Calculated properties

HSE gives RbCsBr2F2 (space group No. 107) a calculated largest energy gap near the Fermi level of 3.806 eV and a calculated electronic gap between occupied and empty levels of 3.806 eV.

When undoped VLuO4 (I41/amd) is measured, the band gap is 3.87 eV (luminescence excitation spectra). HSE gives the In_V defect in VLuO4 (space group No. 15) (1/4 substitution) a calculated largest energy gap near the Fermi level of 1.956 eV, a calculated electronic gap between occupied and empty levels of 1.956 eV, a total spin magnetic moment of the cell of 2 μ_B and a maximum atom-resolved spin moment of 0.723 μ_B.

In experiments on undoped ZnCN2 (I-42d), the band gap is 4.32 eV (indirect gap). HSE12s gives the Ge_C defect in ZnCN2 (space group No. 5) (1/8 substitution) a calculated largest energy gap near the Fermi level of 3.902 eV and a calculated electronic gap between occupied and empty levels of 3.902 eV.

HISS+SOC gives Hg2CuBS4 (space group No. 82) a calculated largest energy gap near the Fermi level of 1.927 eV and a calculated electronic gap between occupied and empty levels of 1.927 eV.

HISS predicts that Al5Ga2As7 (space group No. 44) has a calculated largest energy gap near the Fermi level of 2.276 eV and a calculated electronic gap between occupied and empty levels of 2.276 eV.

Experiment gives undoped MgSiAs2 (I-42d) an optical gap of 1.83 eV (at an unstated temperature). GGA-PBEsol predicts that the Ag_Si defect in chalcopyrite MgSiAs2 (space group No. 122) (1/16 substitution) has a calculated largest energy gap near the Fermi level of 0.621 eV and a calculated electronic gap between occupied and empty levels of 0.000 eV.

DD-r2SCANH predicts that the neutral Hg_Cs defect in HgPdCs2Br6 (space group No. 139) (supercell of 40 atoms) (remark: doubtful) has a calculated largest energy gap near the Fermi level of 1.410 eV.

In the lab, GeSb4Te7 (amorphous) shows an optical gap of 0.5 eV (film, optical transmission). r2SCANh gives the B_Sb defect (site 2 of 2) in trigonal GeSb4Te7 (1/12 substitution) a calculated largest energy gap near the Fermi level of 0.575 eV and a calculated electronic gap between occupied and empty levels of 0.575 eV.

In experiments on GaAs (phase not stated), the band gap is 1.4 eV (cesiated surface). B1WC gives SC16 GaAs a calculated largest energy gap near the Fermi level of 0.301 eV and a calculated electronic gap between occupied and empty levels of 0.301 eV.

HSE predicts that Hf2SnSrO6 (space group No. 146) has a calculated largest energy gap near the Fermi level of 4.190 eV and a calculated electronic gap between occupied and empty levels of 4.190 eV.

optB88-vdW predicts that the neutral V_C defect in a sheet of CuNiC4N4 (supercell of 20 atoms) has a calculated largest energy gap near the Fermi level of 1.954 eV and a calculated electronic gap between occupied and empty levels of 0.357 eV.

HSE gives Sn substituting for Pb in PbBiO2F (space group P21/m) (1 in 6) a calculated largest energy gap near the Fermi level of 2.844 eV and a calculated electronic gap between occupied and empty levels of 2.844 eV.

TASK predicts that the neutral V_Sn defect in ZrSnO3 (space group No. 148) (supercell of 40 atoms) has a calculated largest energy gap near the Fermi level of 3.265 eV and a calculated electronic gap between occupied and empty levels of 0.134 eV.

HSE06+D3(BJ) gives Ge3SiC4 (space group No. 187) a calculated largest energy gap near the Fermi level of 2.279 eV and a calculated electronic gap between occupied and empty levels of 2.279 eV.

HISS predicts that a sheet of Cu2CrSe4 has a calculated largest energy gap near the Fermi level of 1.313 eV and a calculated electronic gap between occupied and empty levels of 1.313 eV.

HSE12s gives a two-dimensional structure of CrPO5 a calculated largest energy gap near the Fermi level of 4.150 eV, a calculated electronic gap between occupied and empty levels of 4.150 eV and a maximum atom-resolved spin moment of 1.067 μ_B.

HSE predicts that CaBa2S3 (space group No. 164) has a calculated largest energy gap near the Fermi level of 3.082 eV and a calculated electronic gap between occupied and empty levels of 3.082 eV.

Experiment gives undoped Ga2O3 (beta, monoclinic, C2/m) a band gap of 4.6 eV (powder, 300 K, diffuse reflectance). HSE gives Ni substituting for Ga (6-fold site) in β-Ga2O3 (space group C2/m) (8.33% Ni) (remark: doubtful) a calculated largest energy gap near the Fermi level of 2.279 eV.

GGA-PBEsol gives the neutral V_In defect in InK3Br4 (space group No. 139) (supercell of 32 atoms) (remark: doubtful: the moment doesn't fit the electron count, so bands are partly filled on this k-mesh) a calculated largest energy gap near the Fermi level of 1.862 eV and a calculated electronic gap between occupied and empty levels of 0.000 eV.

HSE predicts that the neutral V_Te defect (site 4 of 5) in Cd4Mg2SeTe5 (space group No. 25) (supercell of 24 atoms) has a calculated largest energy gap near the Fermi level of 1.752 eV and a calculated electronic gap between occupied and empty levels of 1.752 eV.

DD-r2SCANH gives GaIn3Se2S2 (space group No. 156) a calculated largest energy gap near the Fermi level of 1.740 eV and a calculated electronic gap between occupied and empty levels of 1.740 eV.

SCAN predicts that a neutral Si-on-Ge antisite (site 4 of 7) in Ge7Si3 (space group Cm) (30-atom cell) has a calculated largest energy gap near the Fermi level of 0.655 eV and a calculated electronic gap between occupied and empty levels of 0.655 eV.

When CdZn3Se4 (alloy, F-43m) is measured, the band gap is 2.46 eV (film, 15 K, photoluminescence). HSE predicts that a neutral Zn-on-Cd antisite in CdZn3Se4 (space group R3m) (32-atom cell) has a calculated largest energy gap near the Fermi level of 1.994 eV and a calculated electronic gap between occupied and empty levels of 1.994 eV.

DD-r2SCANH predicts that WZnO4 (space group No. 13) has a calculated largest energy gap near the Fermi level of 4.803 eV and a calculated electronic gap between occupied and empty levels of 4.803 eV.